Computed values

PBEsol run on GaAl2P3 (I-4m2), -1% biaxial strain in the (001) plane (remark: without LO-TO splitting) finished: top zone-centre optical mode = 456 1/cm
rVV10 run on CsNa2Bi (No. 59), under uniaxial strain of -1.5% in the [010] direction finished: volume = 40.9 Å3/atom
HSE06 run on SrBeSbH (No. 156), under uniaxial strain of +3% in the [0001] direction finished: ⟨ε_⊥⟩ = -0.419 %
HSE06 run on Au3AgZn2 (No. 123) (remark: doubtful: it relaxed to a cell whose proportions differ from the given one's by over 8%) finished: calculated E_g = 0.00 eV
AM05 run on dhcp Pd (remark: doubtful) finished: DOS near E_F (about ±0.2 eV) = 2.161 states/eV per atom
PBEsol run on YAgAu2 (No. 139) finished: E_f = -0.60 eV/atom
revTPSS run on LaMn2Ga2 (No. 139) (remark: not the ground state) finished: net spin moment = 1.42 μB per atom
r2SCAN run on Al3P2Bi (No. 115) finished: lowest ω_opt(Γ) (< 0 if imaginary) = 35.53 1/cm, average κ_L at room temperature = 15.97 W m-1 K-1, in-plane (⊥ c) lattice thermal conductivity at room temperature = 21.17 W m-1 K-1, lattice thermal conductivity parallel to c (300 K) = 5.568 W m-1 K-1, isotopically pure lattice thermal conductivity κ_pure at room temperature, averaged over x, y and z = 15.97 W m-1 K-1
HSE06 run on Mg5TiSn2 (No. 21), lattice parameters set to Mg5TiAl2 values finished: DOS near E_F (about ±0.2 eV) = 0.356 states/eV per atom, DOS spin polarization near E_F = -8.19 %, maximum spin magnetic moment on a single atom = 1.458 μ_B
PBEsol run on CsBeBrCl2 (No. 9), under uniaxial strain of +1.2% in the [100] direction finished: calculated minimum direct energy gap = 5.141 eV
SevenNet-0 (machine-learned potential) run on ordered Mg0.75Hg0.25O (No. 47) finished: incompressibility = 145 GPa
PBEsol+DMFT run on MgMnNi4Au2N2 (No. 139), (100) in-plane biaxial strain of -2% (remark: not the ground state) finished: maximum PM-phase persistent d-shell moment = 3.385 μ_B, largest instantaneous d-electron local moment = 3.571 μ_B
HSE12 run on ordered Pb2CdSe2.5Te0.5 (No. 164) finished: calculated minimum direct energy gap = 1.088 eV
r2SCAN run on LaY5Mo2O12 (No. 1) finished: volume = 14.5 Å3/atom
PBEsol run on ordered Ca2ZnSb0.5As0.5Bi (No. 8) finished: incompressibility = 42 GPa
r2SCAN run on ZrPd2Ag (No. 139) finished: phonon-limited basal-plane resistivity at room temperature = 10.49 micro-ohm cm, c-axis electron-phonon resistivity at room temperature = 10.96 micro-ohm cm, electron-phonon coupling constant λ = 0.173, electronic mean free path ℓ at room temperature = 14.67 nm
rSCAN run on stishovite (SiO2) (No. 136) finished: calculated E_g = 6.23 eV; vs measured: optical gap = 8.75 eV (single crystal, 290 K, optical absorption threshold)
HISS run on alpha-Ta2C (P-3m1) finished: calculated E_g = 0.00 eV; vs measured: band gap = 0 eV (a metal, no gap)
r2SCAN run on Cu2CdSnSe3Te (No. 8), (010) in-plane biaxial strain of -1.5% (remark: without LO-TO splitting) finished: top zone-centre optical mode = 225 1/cm
PBEsol run on MgTiPt6 (No. 123) finished: intrinsic resistivity at 300 K = 17.4 micro-ohm cm
r²SCAN+rVV10 run on VMoP2 (Pmm2), 1 + 1 superlattice finished: volume = 13.8 Å3/atom
HSE06 run on ordered Ta4CoSi0.5Ge0.5 (No. 89) finished: DOS near E_F (about ±0.4 eV) = 0.630 states/eV per atom, modulus of rigidity (Hill average) = 105.2 GPa, Young's modulus E in the Hill approximation = 274.4 GPa, maximum zone-centre phonon frequency ω_max of the modelled cell = 443.3 1/cm, Poisson's ratio (Hill) = 0.305, polycrystalline longitudinal sound velocity = 5.067 km s⁻¹
PBEsol run on NaAlSi (No. 194) (remark: without LO-TO splitting) finished: top zone-centre optical mode = 461 1/cm
HSE06 run on Ti4AuSnC2 (P-6m2), on the lattice of V4AuSnC2 finished: calculated E_g = 0.00 eV
r²SCAN-L run on SrSnSe2 (No. 8) finished: calculated minimum direct energy gap = 0.661 eV
PBEsol run on LiCNS (R3m) finished: m_e* = 1.27 m_e
r2SCAN run on Hf2Ir2BiSb (No. 115) finished: excess enthalpy over a mechanical mixture of F-43m HfIrSb and F-43m HfIrBi = 2.951 meV/atom
PBEsol run on In2Ga5N7 (R3m) (remark: without LO-TO splitting) finished: top zone-centre optical mode = 711 1/cm
r²SCAN+SOC run on Nb6IrAl (No. 200), lattice parameters set to W6IrAl values finished: DOS near E_F (about ±0.2 eV) = 0.780 states/eV per atom
PET-MAD-S 1.6 (machine-learned potential) run on Sc3ZnAl2 (No. 123) finished: E_f = -0.48 eV/atom
HSE06+D3(BJ) run on AsF4 (No. 1) finished: volume = 15.3 Å3/atom
LDA run on SrRuIrSe6 (No. 149) finished: volume = 22.0 Å3/atom